Calculated properties

DFT-PBE predicts that AlPt (space group P213) (cell parameters taken from MgPt) has a theoretical E_g of 0.0 eV. Measurements on unstrained AlPt (P213) find a band gap of 0 eV (a metal, no gap).